crystal & symmetry & case & theory & result & experiment \\
\hline
Bi2GeO5 & Cmc21 & - & r2SCAN & lattice constant a 15.73 Å; lattice constant b 5.521 Å; lattice constant c 5.399 Å; density 8.081 g/cm³; mean distance to the nearest neighbour 1.962 Å & a = 15.667, b = 5.493, c = 5.376 Å (diffraction, on the paper's own axes) \\
Mg2ZrTiO6 & R3 & -1.2% biaxial strain in the (11-20) plane & r2SCAN & lattice constant a 5.140 Å; lattice constant c 27.66 Å; density 4.421 g/cm³; mean distance to the nearest neighbour 1.960 Å; shortest distance from O to its first shell of neighbours 1.868 Å; longest distance from O to its first shell of neighbours 2.220 Å & - \\
W18O49 & P2/m & +1.5% biaxial strain in the (001) plane & r2SCAN & lattice constant a 14.26 Å; lattice constant b 3.843 Å; lattice constant c 17.57 Å; density 7.556 g/cm³; mean distance to the nearest neighbour 1.895 Å; shortest distance from W to its first shell of neighbours 1.780 Å & W18O49 (P2/m): a = 18.318, b = 3.783, c = 14.028 Å (diffraction structure refinement, on the paper's own axes); unstrained W18O49 (monoclinic, P2/m): density = 7.78 g/cm³ (X-ray density) \\
MoZr4N4 & I4/m & +0.75% biaxial strain in the (001) plane & r2SCAN & lattice constant a 7.124 Å; lattice constant c 4.578 Å; density 7.388 g/cm³; mean distance to the nearest neighbour 2.239 Å; shortest distance from Zr to its first shell of neighbours 2.236 Å; longest distance from Zr to its first shell of neighbours 2.289 Å & - \\
CoTi & Pnma & - & PBEsol & lattice constant a 5.205 Å; lattice constant b 4.059 Å; lattice constant c 4.840 Å; density 6.939 g/cm³; mean distance to the nearest neighbour 2.364 Å & - \\
Zn2CuPdSr4 & P-6m2 & - & r2SCAN & lattice constant a 4.404 Å; lattice constant c 15.85 Å; density 4.062 g/cm³; mean distance to the nearest neighbour 2.900 Å & - \\
WMo3Mg4N8 & Imm2 & -3% biaxial strain in the (001) plane & r2SCAN & lattice constant a 2.825 Å; lattice constant b 20.43 Å; lattice constant c 5.117 Å; density 7.660 g/cm³; mean distance to the nearest neighbour 2.086 Å; shortest distance from N to its first shell of neighbours 2.082 Å & - \\
Fe2K6O5 & Cm & - & HSE06 & lattice constant a 6.885 Å; lattice constant b 11.50 Å; lattice constant c 6.698 Å; density 2.671 g/cm³; mean distance to the nearest neighbour 2.235 Å; β of the conventional cell 92.55 ° & - \\
GaIr2Fe & Fm-3m & at 6 GPa & r2SCAN & lattice constant a 5.986 Å; density 15.79 g/cm³; mean distance to the nearest neighbour 2.592 Å; mean distance from the Ir site to its 8 nearest neighbours 2.592 Å & - \\
Sn2NbS6 & R-3 & - & r2SCAN+rVV10 & lattice constant a 6.346 Å; lattice constant c 17.50 Å; density 4.266 g/cm³; mean distance to the nearest neighbour 2.508 Å & - \\
AgCO3 & R-3c & - & r2SCAN & lattice constant a 4.964 Å; lattice constant c 16.03 Å; density 4.891 g/cm³; mean distance to the nearest neighbour 1.489 Å & - \\
Sn5SSe4 & C2/m & - & PBEsol & lattice constant a 13.85 Å; lattice constant b 4.180 Å; lattice constant c 10.22 Å; density 6.067 g/cm³; mean distance to the nearest neighbour 2.928 Å; β of the conventional cell 119.4 ° & - \\